Computed values

Task: estimate the SCAN result for WZ AlAs (+3% biaxial strain in the (0001) plane).
Answer: mean atomic volume 23.9 A^3/atom
When unstrained AlAs (F-43m) is measured, the volume is 22.67 Å³/atom (diffraction).

Task: estimate the PBE+D3(BJ) result for W2ZrS6 (space group P3m1) (-1.5% biaxial strain in the (0001) plane).
Answer: mean atomic volume 18.0 A^3/atom

Task: estimate the DFT (PBEsol) result for Ga3Al3P5As (space group P3m1).
Answer: calculated VBM–CBM gap 1.06 eV

Task: estimate the DFT (PBEsol) result for β-Zn2V2O7 (+3% biaxial strain in the (010) plane, other dimensions held).
Answer: ΔE vs. the undeformed cell 15.26 meV per atom and mean in-plane stress σ_∥ (positive = tensile) 6.901 GPa

Task: estimate the PBEsol+U result for Sr2HfTiO6 (space group P4/mmm) (remark: doubtful).
Answer: electron effective mass m* 0.70 m0

Q: What does GLLB-SC give for Ga2PBr (space group R3m)?
A: The calculated VBM–CBM gap is 2.23 eV.

Q: What does r2SCAN meta-GGA give for SnSiGe2 (space group Pmm2) (-3% biaxial strain in the (010) plane, other dimensions held)?
A: The ΔE vs. the undeformed cell is 26.18 meV per atom and the mean in-plane stress σ_∥ (positive = tensile) is -5.760 GPa.

Q: What does HSEsol give for a sheet of MoW3S8?
A: The calculated VBM–CBM gap is 2.38 eV.

Q: What does DFT (PBE) give for CuGaI4 (space group I-4) (+2.25% biaxial strain in the (001) plane)?
A: The electron effective mass m* is 0.81 m0.

Task: estimate the HSE03 result for KNaNb2O6 (space group R3m) (+2.4% shear strain between [0001] and [1-100]).
Answer: calculated VBM–CBM gap 3.41 eV

Q: What does HSE06@PBE give for CuPt-ordered GaAlAs2 (space group R3m) (-1% biaxial strain in the (0001) plane)?
A: The calculated direct gap E_g,dir is 1.477 eV.

Task: estimate the PBE0 result for K2TaNbO6 (space group R3m).
Answer: calculated direct gap E_g,dir 4.322 eV

Q: What does RPBE give for MnFe2Ni9 (space group P-3m1)?
A: The DOS within ~0.4 eV of E_F is 0.770 states/eV per atom, the spin polarization near E_F is -43.48 % and the largest on-site spin moment is 3.413 μ_B.

Q: What does vdW-DF-C09 give for KLaSiS4 (space group P21/m) (+2.4% biaxial strain in the (001) plane, other dimensions held)?
A: The ΔE vs. the undeformed cell is 7.350 meV per atom and the mean in-plane stress σ_∥ (positive = tensile) is 1.881 GPa.

Task: estimate the DFT-LDA result for ScIn2YN4 (space group P3m1).
Answer: calculated VBM–CBM gap 0.83 eV

Q: What does DFT (PBEsol) give for GeHfO4 (space group Cmmm)?
A: The density ρ is 7.983 g cm⁻³, the average nearest-neighbor distance is 1.937 Å, the a-axis lattice constant is 6.500 Å, the b is 6.627 Å, the lattice parameter c is 3.043 Å and the mean distance d_avg of the 6 nearest atoms from the Hf site is 2.056 Å.

Task: estimate the r²SCAN+D3(BJ) result for BeBr2 (space group Ibam).
Answer: mean atomic volume 26.4 A^3/atom
As measured, it has a volume of 26.77 Å³/atom (diffraction).

Task: estimate the r2SCAN meta-GGA result for Ga3PAs2 (space group Cc) (+2.25% biaxial strain in the (010) plane).
Answer: electron effective mass m* 0.06 m0

Task: estimate the PET-MAD-S 1.6 (machine-learned potential) result for wurtzite CdTe (space group P63mc).
Answer: G_Hill 13.29 GPa, Young's modulus (Voigt–Reuss–Hill average) 35.70 GPa, single-crystal elastic constant C11 57.20 GPa, single-crystal elastic constant C12 30.61 GPa, single-crystal elastic constant C13 25.35 GPa and single-crystal elastic constant C33 64.86 GPa
When CdTe (F-43m) is measured, the shear modulus is 14.2 GPa. When CdTe (zincblende, F-43m) is measured, the Young's modulus is 37 GPa.

Q: What does PBE+D3 give for AgBiF4 (space group R-3m)?
A: The calculated VBM–CBM gap is 2.44 eV.

Q: What does HSEsol give for Ta3VO10 (space group Amm2) (+1.6% biaxial strain in the (001) plane)?
A: The calculated direct gap E_g,dir is 3.330 eV.

Q: What does r2SCAN meta-GGA give for RhSbO4 (space group I41md)?
A: The density ρ is 7.141 g cm⁻³, the average nearest-neighbor distance is 1.985 Å, the a-axis lattice constant is 6.553 Å, the lattice parameter c is 6.252 Å and the mean distance d_avg of the 6 nearest atoms from the Sb site is 1.994 Å.

Task: estimate the DFT (PBE) result for LuTiNbAl (space group Pmm2) (on the lattice of LuHfNbAl).
Answer: DOS within ~0.2 eV of E_F 1.370 states/eV per atom and avg. Fermi velocity v_F 2.117 10⁵ m/s

Q: What does r2SCAN meta-GGA give for HfZrGe2Se8 (space group C222) (on the lattice of HfZrTi2Se8)?
A: The average nearest-neighbor distance is 2.567 Å and the mean distance d_avg of the 6 nearest atoms from the Ge site is 2.585 Å.

Q: What does r2SCAN meta-GGA give for BaAlGa (space group P-6m2)?
A: The DOS within ~0.2 eV of E_F is 0.588 states/eV per atom, the avg. Fermi velocity v_F is 3.381 10⁵ m/s, the G_Hill is 28.43 GPa, the Young's modulus (Voigt–Reuss–Hill average) is 69.04 GPa, the single-crystal elastic constant C11 is 87.35 GPa and the single-crystal elastic constant C12 is 28.31 GPa.

Q: What does DFT (PBEsol) give for In2AuSb (space group F-43m) (on the lattice of Li2AuSb)?
A: The DOS within ~0.2 eV of E_F is 0.434 states/eV per atom and the avg. Fermi velocity v_F is 9.308 10⁵ m/s.

Q: What does r2SCAN meta-GGA give for NaAgCl2 (space group R-3m)?
A: The density ρ is 3.883 g cm⁻³ and the average nearest-neighbor distance is 2.782 Å.

Q: What does DFT-LDA give for Sc3YN (space group Pm-3m)?
A: The ΔH_f is -0.72 eV/atom.

Task: estimate the r²SCAN+SOC result for B1 YSe (+2.4% biaxial strain in the (001) plane, other dimensions held).
Answer: DOS within ~0.2 eV of E_F 0.518 states/eV per atom, avg. Fermi velocity v_F 8.063 10⁵ m/s, ΔE vs. the undeformed cell 17.41 meV per atom and mean in-plane stress σ_∥ (positive = tensile) 4.656 GPa

Task: estimate the LAK result for Ag6InSn (space group P4/mmm).
Answer: ΔH_f 0.05 eV/atom

Q: What does DFT (PBEsol) give for InAu3O2 (space group Pmma) (+2.25% uniaxial strain along [001], other dimensions held)?
A: The calculated VBM–CBM gap is 0.00 eV.

Task: estimate the MS2 result for SrFeCO2 (space group P4/mmm) (spins ferromagnetic) (remark: doubtful: it includes the strain energy of another functional's geometry).
Answer: ΔH_f -0.83 eV/atom